First-principles data

We ran MACE-MPA-0 (machine-learned potential) on ScIn3O6 [P-3m1] and found that its G_Hill is 49.91 GPa, its Young's modulus E in the Hill approximation is 134.5 GPa, its elastic stiffness c11 is 229.9 GPa, its elastic stiffness c12 is 160.1 GPa, its elastic stiffness c13 is 92.49 GPa and its elastic stiffness c33 is 197.3 GPa. When W2Si3C5 [I-4m2] is calculated with PET-OMAD-S (machine-learned potential), the G_Hill is 51.90 GPa, the Young's modulus E in the Hill approximation is 144.8 GPa, the elastic stiffness c11 is 368.5 GPa, the elastic stiffness c12 is 104.5 GPa, the elastic stiffness c13 is 189.2 GPa and the elastic stiffness c33 is 371.1 GPa. We ran GGA-PBEsol on SrCrO4 [I4_1/amd] and found that its G_Hill is 21.15 GPa, its Young's modulus E in the Hill approximation is 57.35 GPa, its elastic stiffness c11 is 122.9 GPa, its elastic stiffness c12 is 16.99 GPa and its elastic stiffness c13 is 38.86 GPa. When LiInTe2 [P3m1] is calculated with PET-MAD-S 1.6 (machine-learned potential), the G_Hill is 8.97 GPa, the Young's modulus E in the Hill approximation is 23.90 GPa, the elastic stiffness c11 is 44.47 GPa, the elastic stiffness c12 is 20.78 GPa, the elastic stiffness c13 is 11.67 GPa and the elastic stiffness c33 is 38.36 GPa. We ran SevenNet-0 (machine-learned potential) on Rh [Fm-3m] and found that its G_Hill is 62.71 GPa, its Young's modulus E in the Hill approximation is 173.8 GPa, its elastic stiffness c11 is 300.7 GPa, its elastic stiffness c12 is 228.9 GPa and its elastic stiffness c44 is 91.04 GPa. In experiments on Rh (Fm-3m), the shear modulus is 150 GPa (298 K), the Young's modulus is 386.4 GPa (fcc, annealed), the C11 is 412.6 GPa (single crystal, 300 K), the C12 is 194 GPa (single crystal) and the C44 is 184.1 GPa (single crystal, 300 K). We ran GGA-PBEsol on GaBAs2 [P-4m2] and found that its G_Hill is 67.26 GPa, its Young's modulus E in the Hill approximation is 163.6 GPa, its elastic stiffness c11 is 192.3 GPa, its elastic stiffness c12 is 29.02 GPa and its elastic stiffness c13 is 60.93 GPa. When cubic ZrN is calculated with PET-OMAD-S (machine-learned potential), the G_Hill is 135.1 GPa, the Young's modulus E in the Hill approximation is 341.4 GPa, the elastic stiffness c11 is 532.9 GPa, the elastic stiffness c12 is 94.82 GPa, the elastic stiffness c44 is 96.66 GPa and the polycrystalline Poisson's ratio ν (Hill average) is 0.264. When it is measured, the shear modulus is 157 GPa (cubic rocksalt), the Young's modulus is 510 GPa (fcc), the C11 is 471 GPa (rock salt), the C12 is 88 GPa (rock salt), the C44 is 138 GPa (rock salt) and the Poisson's ratio is 0.25. We ran MACE-MPA-0 (machine-learned potential) on MnPtNi6 [P4/mmm] and found that its G_Hill is 92.11 GPa, its Young's modulus E in the Hill approximation is 238.9 GPa, its elastic stiffness c11 is 279.1 GPa, its elastic stiffness c12 is 159.7 GPa, its elastic stiffness c13 is 155.7 GPa and its elastic stiffness c33 is 264.2 GPa. We ran SevenNet-l3i5 (machine-learned potential) on cubic perovskite BaSnO3 and found that its G_Hill is 90.18 GPa, its Young's modulus E in the Hill approximation is 222.5 GPa, its elastic stiffness c11 is 260.6 GPa, its elastic stiffness c12 is 78.63 GPa, its elastic stiffness c44 is 89.65 GPa and its polycrystalline Poisson's ratio ν (Hill average) is 0.234. When it is measured, the shear modulus is 99.9 GPa (cubic, ceramic), the Young's modulus is 244 GPa (cubic, ceramic, 298 K, about 95% dense) and the Poisson's ratio is 0.22 (cubic, ceramic, 298 K, about 95% dense, derived from measured E and G). We ran GFN1-xTB (tight binding) on AlGaP2 [P-4m2] and found that its G_Hill is 33.33 GPa, its Young's modulus E in the Hill approximation is 86.25 GPa, its elastic stiffness c11 is 119.1 GPa, its elastic stiffness c12 is 36.61 GPa, its elastic stiffness c13 is 53.58 GPa and its elastic stiffness c33 is 101.5 GPa. When WMoTe4 [P-6m2] is calculated with rev-vdW-DF2, the G_Hill is 32.11 GPa, the Young's modulus E in the Hill approximation is 76.09 GPa, the elastic stiffness c11 is 129.8 GPa, the elastic stiffness c12 is 28.41 GPa and the elastic stiffness c13 is 11.86 GPa. When PbSiGe2 [P-4m2] is calculated with GGA-PBE, the G_Hill is 28.76 GPa, the Young's modulus E in the Hill approximation is 72.21 GPa, the elastic stiffness c11 is 91.23 GPa, the elastic stiffness c12 is 24.38 GPa, the elastic stiffness c13 is 33.66 GPa and the elastic stiffness c33 is 76.86 GPa. We ran PET-OMat-S+D3(BJ) (machine-learned potential) on HLuO2 [Pa-3] and found that its G_Hill is 65.36 GPa, its Young's modulus E in the Hill approximation is 172.9 GPa, its elastic stiffness c11 is 236.7 GPa, its elastic stiffness c12 is 125.7 GPa, its elastic stiffness c44 is 72.94 GPa and its polycrystalline Poisson's ratio ν (Hill average) is 0.323. We ran GGA-PBEsol on Na3As [P6_3/mmc] (using the Na3Sb cell parameters) and found that its G_Hill is 6.09 GPa, its Young's modulus E in the Hill approximation is 15.54 GPa, its elastic stiffness c11 is 19.67 GPa, its elastic stiffness c12 is 12.82 GPa, its elastic stiffness c13 is 1.54 GPa and its elastic stiffness c33 is 32.78 GPa. We ran GGA-PBEsol on Ge-I and found that its G_Hill is 47.71 GPa, its Young's modulus E in the Hill approximation is 115.7 GPa, its elastic stiffness c11 is 114.1 GPa, its elastic stiffness c12 is 43.64 GPa, its elastic stiffness c44 is 58.45 GPa and its polycrystalline Poisson's ratio ν (Hill average) is 0.213. Measurements on it find a shear modulus of 55 GPa (polycrystal, 298 K), a Young's modulus of 131.6 GPa (isotropic aggregate from single-crystal elastic constants), a C11 of 128.53 GPa (single crystal, 293 K, high purity), a C12 of 47.9 GPa (diamond, single crystal), a C44 of 67.1 GPa (diamond structure) and a Poisson's ratio of 0.27 (298 K). We ran MACE-MPA-0 (machine-learned potential) on ZrVN2 [P4/mmm] and found that its G_Hill is 100.7 GPa, its Young's modulus E in the Hill approximation is 263.6 GPa, its elastic stiffness c11 is 364.8 GPa, its elastic stiffness c12 is 171.2 GPa, its elastic stiffness c13 is 144.3 GPa and its elastic stiffness c33 is 421.3 GPa. When Ge3SSe2 [P-3m1] is calculated with GGA-PBE, the G_Hill is 46.22 GPa, the Young's modulus E in the Hill approximation is 110.3 GPa, the elastic stiffness c11 is 117.5 GPa, the elastic stiffness c12 is 24.57 GPa, the elastic stiffness c13 is 37.99 GPa and the elastic stiffness c33 is 103.8 GPa. When Hg3ZnS2Se2 [I4/mmm] is calculated with PET-OMAD-S (machine-learned potential), the G_Hill is 26.60 GPa, the Young's modulus E in the Hill approximation is 71.20 GPa, the elastic stiffness c11 is 119.4 GPa, the elastic stiffness c12 is 57.35 GPa, the elastic stiffness c13 is 48.08 GPa and the elastic stiffness c33 is 115.1 GPa. When SiC [P3m1] is calculated with GFN1-xTB (tight binding), the G_Hill is 127.1 GPa, the Young's modulus E in the Hill approximation is 314.9 GPa, the elastic stiffness c11 is 387.0 GPa, the elastic stiffness c12 is 118.2 GPa, the elastic stiffness c13 is 84.98 GPa and the elastic stiffness c33 is 455.4 GPa. In the lab, SiC (α (mainly 6H), P63mc) shows a shear modulus of 183 GPa (ceramic, pressureless sintered with B, residual graphite, density 3.163 g/cm3, ultrasonic wave speeds). In the lab, SiC (α, P63mc) shows a Young's modulus of 466 GPa (ceramic, sintered, Hexoloy). We ran SevenNet-0 (machine-learned potential) on Hf3NbO8 [Pmm2] and found that its G_Hill is 44.36 GPa, its Young's modulus E in the Hill approximation is 121.8 GPa, its polycrystalline Poisson's ratio ν (Hill average) is 0.373, its polycrystalline P-wave velocity is 4.842 km/s, its polycrystalline transverse sound velocity is 2.181 km/s and its θ_D from the mean sound velocity is 327.1 K. We ran GGA-PBEsol on K4CdAs2 [R-3m] (on the lattice of K4ZnAs2) and found that its G_Hill is 7.45 GPa, its Young's modulus E in the Hill approximation is 19.84 GPa, its elastic stiffness c11 is 33.30 GPa, its elastic stiffness c12 is 12.06 GPa and its elastic stiffness c13 is 11.29 GPa. We ran MEAM (force field) on LiMg2 [P-62m] and found that its G_Hill is 10.56 GPa, its Young's modulus E in the Hill approximation is 27.94 GPa and its total energy with respect to the P-3m1 structure is -12.30 meV per atom. We ran rSCAN on TlCl [Fm-3m] and found that its G_Hill is 6.74 GPa, its Young's modulus E in the Hill approximation is 18.40 GPa, its elastic stiffness c11 is 49.52 GPa, its elastic stiffness c12 is 9.35 GPa and its elastic stiffness c44 is 2.55 GPa. Experiment gives TlCl (Pm-3m) a shear modulus of 9.2 GPa and a Young's modulus of 25 GPa. We ran GGA-PBE on cubic perovskite BaTiO3 and found that its G_Hill is 106.4 GPa, its Young's modulus E in the Hill approximation is 261.8 GPa, its elastic stiffness c11 is 279.6 GPa, its elastic stiffness c12 is 102.7 GPa and its elastic stiffness c44 is 120.5 GPa. Experimentally, it has a Young's modulus of 120 GPa (cubic, ceramic, above Tc), a C11 of 214 GPa (cubic), a C12 of 140 GPa (cubic) and a C44 of 108 GPa (cubic, single crystal, paraelectric phase). Experimentally, BaTiO3 (tetragonal, P4mm) has a shear modulus of 67 GPa (polycrystal, 293 K). We ran MACE-MPA-0 (machine-learned potential) on La2GeSiO7 [Cm] and found that its G_Hill is 31.19 GPa, its Young's modulus E in the Hill approximation is 85.05 GPa, its polycrystalline Poisson's ratio ν (Hill average) is 0.364, its polycrystalline P-wave velocity is 5.530 km/s, its polycrystalline transverse sound velocity is 2.560 km/s and its θ_D from the mean sound velocity is 343.9 K. When cubic SrZrO3 is calculated with GGA-PBEsol, the G_Hill is 94.48 GPa, the Young's modulus E in the Hill approximation is 238.0 GPa, the total energy with respect to the Pnma structure is 57.58 meV per atom, the polycrystalline Poisson's ratio ν (Hill average) is 0.259 and the polycrystalline P-wave velocity is 7.375 km/s. Measurements on SrZrO3 (Pnma) find a Poisson's ratio of 0.25. Measurements on SrZrO3 (perovskite, Pnma) find a Young's modulus of 170 GPa. When NiHfF6 [Fm-3m] is calculated with PET-OMat-S (machine-learned potential), the G_Hill is 37.22 GPa, the Young's modulus E in the Hill approximation is 97.74 GPa, the elastic stiffness c11 is 200.9 GPa, the elastic stiffness c12 is 30.27 GPa and the elastic stiffness c44 is 19.72 GPa. We ran SevenNet-0 (machine-learned potential) on ErAgSn [F-43m] and found that its G_Hill is 18.31 GPa, its Young's modulus E in the Hill approximation is 50.69 GPa, its elastic stiffness c11 is 92.91 GPa, its elastic stiffness c12 is 62.62 GPa, its elastic stiffness c44 is 20.79 GPa and its polycrystalline Poisson's ratio ν (Hill average) is 0.384. We ran GGA-PBE on SrBaO2 [R-3m] (at 4 GPa) and found that its G_Hill is 47.47 GPa, its Young's modulus E in the Hill approximation is 121.7 GPa, its elastic stiffness c11 is 151.8 GPa, its elastic stiffness c12 is 59.45 GPa and its elastic stiffness c13 is 65.35 GPa. When ordered Hf0.75Zr0.25Mo2 [R3m] is calculated with PET-OMAD-S (machine-learned potential), the G_Hill is 45.31 GPa, the Young's modulus E in the Hill approximation is 125.5 GPa, the elastic stiffness c11 is 244.5 GPa, the elastic stiffness c12 is 151.2 GPa, the elastic stiffness c13 is 148.5 GPa and the elastic stiffness c33 is 247.8 GPa. When Sc3Al2N5 [Immm] is calculated with MACE-MPA-0 (machine-learned potential), the G_Hill is 137.3 GPa and the Young's modulus E in the Hill approximation is 340.5 GPa. We ran MACE-MPA-0 (machine-learned potential) on In5Ga2Sb7 [R3m] and found that its G_Hill is 19.02 GPa, its Young's modulus E in the Hill approximation is 49.70 GPa, its elastic stiffness c11 is 73.65 GPa, its elastic stiffness c12 is 29.41 GPa, its elastic stiffness c13 is 24.24 GPa and its elastic stiffness c33 is 81.30 GPa.